{"formula": "Al3PAs2", "sg": "P3m1", "case": "+0.8% biaxial strain parallel to (0001)", "xc": "LDA", "computed smallest direct gap [eV]": 2.085}
{"formula": "Au5In", "sg": "P4/mmm", "xc": "PET-OMAD-S (machine-learned potential)", "bulk modulus [GPa]": 132}
{"formula": "CsRb3Cu2O4", "sg": "Amm2", "xc": "PBEsol", "lowest optical phonon at the zone centre (negative if imaginary) [cm⁻¹]": 44.76}
{"formula": "Ga4PAsSb2", "sg": "I-4", "xc": "PET-MAD-S 1.6 (machine-learned potential)", "bulk modulus [GPa]": 59}
{"formula": "Sc3RhNi2", "sg": "P4/mmm", "xc": "r2SCAN", "resistivity from phonons at 300 K (in the basal plane) [μΩ cm]": 10.77, "resistivity from phonons at 300 K (along c) [μΩ cm]": 7.160, "electron-phonon coupling constant λ": 0.210, "electrons' mean free path at 300 K [nm]": 11.67}
{"formula": "Ta4Cr3RuN4", "sg": "I4mm", "xc": "mBEEF", "volume [Å³ per atom]": 11}
{"formula": "Ruddlesden-Popper distrontium titanate", "observed": "volume = 13.58 Å³/atom (diffraction)", "xc": "PBEsol", "volume [Å³ per atom]": 13}
{"formula": "SnGeSi2O8", "sg": "Cmm2", "xc": "PET-MAD-S 1.6 (machine-learned potential)", "lowest optical phonon at the zone centre (negative if imaginary) [cm⁻¹]": 177.5, "mean lattice thermal conductivity at 300 K [W/(m K)]": 19.42, "mean lattice thermal conductivity at 300 K with a single isotope of each element [W/(m K)]": 20.04}
{"formula": "RbK2NaBr4", "sg": "P2/m", "xc": "QSGW", "computed smallest direct gap [eV]": 7.708}
{"formula": "MgZrTiO5", "sg": "Cmc21", "xc": "r2SCAN", "remark": "without LO-TO splitting", "highest zone-center phonon [cm⁻¹]": 755}
{"formula": "AlGeO3", "sg": "P-31m", "xc": "PBEsol", "formation energy [eV per atom]": -2.3}
{"formula": "dipotassium hexafluorozirconate (K2ZrF6)", "sg": "P-31m", "xc": "PBEsol", "computed band gap [eV]": 7.1}
{"formula": "wurtzite-derived Mg2PN3", "case": "-0.5% uniaxial deformation along [001]", "xc": "SOGGA11-X", "computed smallest direct gap [eV]": 8.055}
{"formula": "Ga2BP3", "sg": "I-4m2", "xc": "WC", "remark": "doubtful: it includes the strain energy of another functional's geometry", "formation energy [eV per atom]": -0.2}
{"formula": "BeZnS2", "sg": "Pmn2_1", "xc": "HSE06+BSE", "refractive index at 589 nm with excitons": 2.544}
{"formula": "IrCuAl4", "sg": "R-3m", "xc": "MACE-MPA-0 (machine-learned potential)", "elastic constant C44 [GPa]": 38.98, "Poisson's ratio (Hill average)": 0.324, "longitudinal speed of sound in a polycrystal [km/s]": 5.198, "transverse speed of sound in a polycrystal [km/s]": 2.652, "elastic Debye temperature [K]": 346.5}